Simulation summary

## Co<sub>2</sub>Pd(100) surface (Immm), 3.9 Å film
vdW-DF results
density of states within about 0.2 eV of the Fermi level: 1.200 states/eV per atom
spin polarisation near the Fermi level: -72.57 %
largest spin moment on one atom: 1.976 μB

## In<sub>2</sub>AlP<sub>2</sub>As(11-20) surface (P3m1), 6.2 Å film
RPBE results
calculated band gap: 0.7 eV

## MoRu<sub>3</sub>(0001) surface (P6<sub>3</sub>/mmc), 8.6 Å film
GGA-PBEsol results
density of states within about 0.2 eV of the Fermi level: 0.956 states/eV per atom

## LaCeO<sub>2</sub>Te (I4mm)
MACE-MPA-0 (machine-learned potential) results
remark: without LO-TO splitting
highest zone-center phonon frequency: 378 cm⁻¹

## ordered AlP<sub>0.5</sub>As<sub>0.5</sub> (P-4m2)
GGA-PBEsol results
hole mass (harmonic mean over directions): 0.283 m_e

## CaCdSn<sub>2</sub>O<sub>6</sub> (R3)
r²SCAN results
hole mass (harmonic mean over directions): 2.198 m_e
energy of mixing from CaSnO3 and CdSnO3 in the R-3 structure: -4.930 meV/atom

## rock-salt LaSe (Fm-3m), (001) surface, 12.2 Å film
GGA-PBE results
work function: 2.5 eV

## Au<sub>2</sub>AgSn(001) surface (Cmcm), 9.9 Å film
GGA-PBEsol results
work function: 4.7 eV

## γ-nickel(111) surface, 10.0 Å film
WC results
net magnetic moment: 0.6 μB per atom

## ordered Si<sub>2.5</sub>Ge<sub>0.5</sub>C<sub>2</sub> (Cm), neutral interstitial hydrogen, 30-atom cell, from the pure elements
PET-OMat-S (machine-learned potential) results
formation energy: 0.9 eV

## Mg<sub>2</sub>Al<sub>5</sub> (I4/mmm), silver on the magnesium site, 1 in 10
MACE-MPA-0 (machine-learned potential) results
substitution energy: -0.2 eV

## CeRhAs (Pnma)
r²SCAN results
lattice constant a: 7.637 Å
lattice constant b: 4.421 Å
lattice constant c: 7.157 Å
observed: a = 7.535, b = 4.308, c = 7.365 Å (diffraction, on the paper's own axes)

## wolframite nickel tungstate
GGA-PBE results
formation energy: -1.7 eV per atom
observed: formation enthalpy = -1130 kJ/mol, or -1.95 eV/atom (298 K, Kubaschewski's thermochemical tables)

## ordered Ta<sub>0.5</sub>Nb<sub>0.5</sub>P (Imm2), neutral phosphorus vacancy (next to 4 Nb and 2 Ta), 36-atom cell, from the pure elements
GGA-PBE results
remark: doubtful
formation energy: 4.1 eV

## orthorhombic CsAgCl<sub>2</sub>(001) surface, 11.6 Å film
RPBE+D3(BJ) results
ionization potential: 5.3 eV

## TaMoS<sub>4</sub> (P-6m2), neutral tantalum vacancy, under +1% of biaxial strain in the (0001) plane, 24-atom cell, from the pure elements
r2SCAN+rVV10 results
remark: doubtful: it includes the strain energy of another functional's geometry
formation energy: 5.7 eV